First-principles data

r2SCAN+rVV10 gives an ultrathin sheet of tungsten molybdenum selenide W₂Mo₃Se₁₀ [Cm] (number of layers: 2) (remark: doubtful) an electron affinity (EA) of 3.9 eV.
DFT-HSE06 gives a (010) slab of Ti-Cu compound TiCu₂ [Cmcm] (t_film = 9.0 Å) a calculated bandgap energy of 0.0 eV.
DFT-HSE06 gives a (100) slab of sodium osmium oxide NaOsO₃ [Pnma] (t_film = 10.7 Å) a calculated bandgap energy of 0.0 eV. When bulk NaOsO3 (Pnma) is measured, the band gap is 0.1 eV (extrapolated to 0 K, by optical conductivity).
DFT-PBEsol gives the sodium molybdenum fluoride Na₂MoF₆ [P-31m] a heat of formation of -2.6 eV atom⁻¹.
PET-OMat-S (machine-learned potential) predicts that a copper dopant on a nickel site (site 3 of 4) in Sc-Ni-Ga compound Sc₂Ni₉Ga [P4/mmm] (substituted fraction x = 1/36) has a ΔE_sub of 0.0 eV.
TM predicts that the (10-10) surface of Hf6AlAs2 [P-62m] (12.5 Å film) has a work function φ of 3.7 eV.
optB86b-vdW predicts that a (010) slab of cesium rubidium indium oxide CsRbIn₂O₂ [Cm] (t_film = 7.1 Å) (remark: doubtful: the cells may differ in a second way, such as a distortion that only some of them made, so their differences needn't come from the stated change) has a VBM depth below vacuum of 3.4 eV.
DFT-PBEsol gives a (11-20) slab of titanium manganese antimonide TiMnSb [P6₃/mmc] (t_film = 9.0 Å) (remark: doubtful) an electronic density of states near the Fermi level (within about 0.2 eV) of 0.830 states/eV per atom, a spin polarization P close to the Fermi level of -22.86 % and a maximum atom-resolved spin moment of 3.218 Bohr magnetons.
DFT-PBEsol gives MoMnFeGa [F-43m] a C44 of 126.1 GPa, a Poisson's ratio (Voigt–Reuss–Hill average) of 0.304, a polycrystalline longitudinal sound velocity of 6.601 km s⁻¹, a polycrystalline transverse sound velocity of 3.502 km s⁻¹ and a θ_D^el of 506.9 K.
MS-PBEl predicts that a (001) slab of Hf-Al compound Hf₈Al [I4/mmm] (t_film = 4.3 Å) has a calculated bandgap energy of 0.0 eV.
DFT-r2SCAN predicts that a neutral oxygen vacancy defect (site 1 of 6) in CuMg₂O₆Te [P1] (supercell of 30 atoms) has a cell spin magnetic moment of 3 Bohr magnetons and a maximum atom-resolved spin moment of 0.691 Bohr magnetons.
DFT-HSE06 predicts that the (100) surface of Ti3MoN2 [C2/m] (8.5 Å film) has an electronic density of states near the Fermi level (within about 0.2 eV) of 0.348 states/eV per atom.
PET-OMAD-S (machine-learned potential) gives the magnesium yttrium germanide MgYGe [I4/mmm] a bulk elastic modulus of 66 GPa.
r2SCAN+SOC gives a (100) slab of Hf-Pd-Cu compound HfPd₂Cu [I4/mmm] (t_film = 7.9 Å) a work function φ of 4.3 eV.
DFT-HSE06 predicts that Se substituting for O (next to 2 Si) in Bi2Si3O9 [P63/m] (1 in 18) (remark: doubtful: it includes the strain energy of another functional's geometry) has a ΔE_sub of 4.8 eV.
DFT-r2SCAN predicts that a lead dopant on an aluminum site (site 1 of 2) in indium aluminum phosphide InAl₂P₃ [R3] (substituted fraction x = 1/16) has a cell spin magnetic moment of 1 Bohr magnetons and a maximum atom-resolved spin moment of 0.176 Bohr magnetons.